According to r2SCAN, ordered Hg₀.₂₅Mg₀.₇₅Te (Amm2) (under uniaxial strain of -1% in the [001] direction) has a longest distance from Hg to its first shell of neighbours of 2.852 Å and a mean transverse strain of 0.398 %.
According to PET-OMat-S (machine-learned potential), ordered In₀.₇₅Ga₀.₂₅Se₀.₂₅S₀.₇₅ (Pm) has an energy of formation of -0.5 eV per atom.
According to HSEsol, TiSiC₂ (R3m) (at a pressure of 6 GPa) has a computed band gap of 2.1 eV.
According to r2SCAN, L12 FePt₃ (remark: not the ground state; without LO-TO splitting) has a top optical phonon of 187 cm⁻¹.
At the r2SCAN-L level, L12 Pt₃In (Pm-3m) shows a volume of 17 Å³ per atom. As measured, it has a volume of 15.86 Å³/atom (diffraction).
According to HSE03, the cobalt zirconium germanide Co₂ZrGe₂ (I4/mmm) (+0.8% biaxial strain parallel to (110)) has a density of states within about 0.2 eV of the Fermi level of 0.362 states/eV per atom, an energy relative to the unstrained cell of 2.193 meV/atom and a mean in-plane stress, positive in tension of 2.963 GPa.
According to PBEsol, Co3N (P6322) (+1.5% uniaxial strain along [0001]) has a net moment of 0.6 μB per atom.
According to revPBE0, Ba₆Se₃Te₂S (C2/m) has a bulk modulus of 33 GPa.